DFT results

Task: estimate the r2SCAN result for YPtSi2 in P21/m.
Answer: cell length a 4.126 Å, unit cell dimension b 4.155 Å and cell parameter along the c axis 8.678 Å

Task: estimate the r2SCAN result for cubic LiMgPdSn in F-43m, #216.
Answer: cell length a 6.456 Å, crystal density 6.327 g/cm³, ⟨dNN⟩ 2.796 Å and min. internuclear distance 2.796 Å
Experiment gives it a = 6.42 Å (diffraction).

Q: What does PBEsol give for cubic TaMnRuGa in F-43m, #216?
A: The cell length a is 6.035 Å.

Q: What does r2SCAN give for a P dopant on a N site (PN) (next to 3 Nb and 3 Ti) in trigonal ZrTiNb2N4 in P3m1, #156 (1 in 16)?
A: The cell length a is 3.050 Å, the cell parameter along the c axis is 10.98 Å, the average nearest-neighbor distance at the 6-coordinate dopant site is 2.346 Å and the relative change in mean atomic volume is 3.342 %.

Task: estimate the r2SCAN result for a Bi dopant on a Sb site (BiSb) (8-fold site) in orthorhombic RaSrCdSb2 in Cmc21, #36 (1 in 12).
Answer: cell length a 4.900 Å, unit cell dimension b 19.16 Å, cell parameter along the c axis 7.893 Å, average nearest-neighbor distance at the 8-coordinate dopant site 3.394 Å and relative change in mean atomic volume 0.426 %

Task: estimate the r2SCAN+D3(BJ) result for monoclinic Ta4MoS3Se7 in Cm, #8.
Answer: cell length a 5.854 Å, unit cell dimension b 3.380 Å and cell parameter along the c axis 31.69 Å

Task: estimate the r2SCAN result for an Ag dopant on an Ir site (AgIr) in tetragonal Hf2Ir in I4/mcm, #140 (12.5% Ag).
Answer: cell length a 6.467 Å, cell parameter along the c axis 5.684 Å, average nearest-neighbor distance at the 10-coordinate dopant site 2.840 Å and relative change in mean atomic volume 0.355 %

Task: estimate the HSE06 result for an Ir dopant on a Nb site (IrNb) in wolframite-type ScNbO4 in P2/c, #13 (1 in 4).
Answer: cell length a 4.783 Å, unit cell dimension b 5.653 Å, cell parameter along the c axis 5.100 Å, average nearest-neighbor distance at the 6-coordinate dopant site 1.960 Å and relative change in mean atomic volume -0.604 %